Simulation summary

Compound  Symmetry  System  Functional  Remark  Result  measured
(100) CsGaH<sub>4</sub> surface  #62  4.9 Å thin film  HISS+SOC  doubtful: it includes the strain energy of another functional's geometry  surface energy 0.10 J/m²  -
(0001) cobalt surface  #166  22.6 Å thin film  PBEsol  -  density of states N(E) averaged over approximately E<sub>F</sub> ± 0.2 eV 0.998 states/eV per atom; spin polarization near E<sub>F</sub> -70.12 %; largest local spin magnetic moment μ<sub>spin</sub> 1.899 μB  -
BeZnSeTe  R3m  Bi substituting for Se, 1 in 7  mTASK  doubtful: the k-points may have missed a band edge, or a crossing of bands  computed energy separation between the highest filled and lowest empty states 0.704 eV  -
CsKO  C2/m  (001) surface, 13.5 Å film  LDA  -  ionization potential (IP) 2.07 eV  -
(11-20) AgCrTe<sub>2</sub> surface  #166  7.9 Å thin film  PBEsol  -  WF 4.81 eV  -
(110) CsTiSeS<sub>2</sub> surface  #2  10.3 Å thin film  PBEsol  -  ionization potential (IP) 4.05 eV  -
(010) antimony selenide surface  #11  6.0 Å thin film  HISS  -  computed minimum direct energy gap 1.808 eV  bulk Sb2Se3 (phase not stated): smallest direct gap = 1.17 eV (polycrystal, stoichiometric)
Sr<sub>3</sub>MgAg<sub>8</sub>  #8  -  OFR2  -  density of states N(E) averaged over approximately E<sub>F</sub> ± 0.4 eV 0.502 states/eV per atom  -
rhombohedral BiFeO3  R3c  -  r2SCAN  -  largest local spin magnetic moment μ<sub>spin</sub> 3.747 μB  ordered moment = 4.11 μB (rhombohedrally distorted perovskite, single crystal, for Fe)
(10-10) KRhSe<sub>2</sub> surface  #164  9.9 Å thin film  PBEsol  -  computed band gap E<sub>g</sub> 0.15 eV  -
MnSnSb<sub>2</sub>O<sub>8</sub>  #65  -  HSE06  not the ground state; doubtful: it includes the strain energy of another functional's geometry  E<sub>f</sub> -1.56 eV atom⁻¹  -
Hf<sub>3</sub>Pt<sub>2</sub>Ag<sub>3</sub>  #189  -  MACE-MPA-0 (machine-learned potential)  -  E<sub>f</sub> -0.55 eV atom⁻¹  -
Si2SSe3  Cm  -  DSH  -  computed maximum gap around the Fermi energy 4.134 eV; computed energy separation between the highest filled and lowest empty states 4.134 eV  -
Pd<sub>3</sub>Se<sub>4</sub>  #166  substitutional tellurium on the selenium site (site 1 of 2), substituted fraction x = 1/16  TM  -  density of states N(E) averaged over approximately E<sub>F</sub> ± 0.4 eV 0.399 states/eV per atom  -
Mo<sub>3</sub>S<sub>2</sub>Se<sub>3</sub>Te  #8  sheet, 2 layers thick  PET-OMAD-S+D3(BJ) (machine-learned potential)  -  cleavage energy E<sub>cl</sub> 0.97 J/m²  -
(10-10) MgCu<sub>5</sub> surface  #155  6.5 Å thin film  BEEF-vdW  -  density of states N(E) averaged over approximately E<sub>F</sub> ± 0.2 eV 0.370 states/eV per atom  -
Sc2IrBiO8  Cmmm  neutral O vacancy (next to 1 Bi, 1 Ir and 1 Sc), 24-atom cell  HSE06  not the ground state  computed energy separation between the highest filled and lowest empty states 1.470 eV; M<sub>tot</sub> per cell 4 μB; largest local spin magnetic moment μ<sub>spin</sub> 1.216 μB  -
NiAs-type niobium monosulfide  -  substitutional tungsten on the niobium site, substituted fraction x = 1/24  GFN1-xTB (tight binding)  -  density of states N(E) averaged over approximately E<sub>F</sub> ± 0.4 eV 1.688 states/eV per atom  -
SrNi<sub>4</sub>SbAs<sub>2</sub>  #123  neutral interstitial oxygen, supercell of 32 atoms  HSE06  -  density of states N(E) averaged over approximately E<sub>F</sub> ± 0.4 eV 0.468 states/eV per atom  -
Ba<sub>8</sub>Pd<sub>4</sub>TeS<sub>3</sub>  #12  -  PET-OMAD-S+D3(BJ) (machine-learned potential)  -  bulk modulus 39 GPa  -
Cr<sub>3</sub>Ge  #223  substitutional gallium on the germanium site, dopant: Ga, 12.5%  LDA  -  density of states N(E) averaged over approximately E<sub>F</sub> ± 0.4 eV 0.721 states/eV per atom  -
B<sub>3</sub>N<sub>2</sub>P  #21  neutral phosphorus on the boron site (next to 3 N and 1 P), 24-atom simulation cell, with respect to the elemental phases  PET-MAD-S 1.6+D3(BJ) (machine-learned potential)  -  ΔE<sub>f</sub> 3.82 eV  -
(100) ZrMoGe surface  #62  10.5 Å thin film  r2SCAN  -  density of states N(E) averaged over approximately E<sub>F</sub> ± 0.2 eV 0.624 states/eV per atom  -
Sr<sub>2</sub>CaAg<sub>2</sub>Al<sub>7</sub>  #12  neutral strontium interstitial, 36-atom simulation cell, with respect to the elemental phases  r²SCAN+D4  doubtful: it includes the strain energy of another functional's geometry  ΔE<sub>f</sub> 2.76 eV  -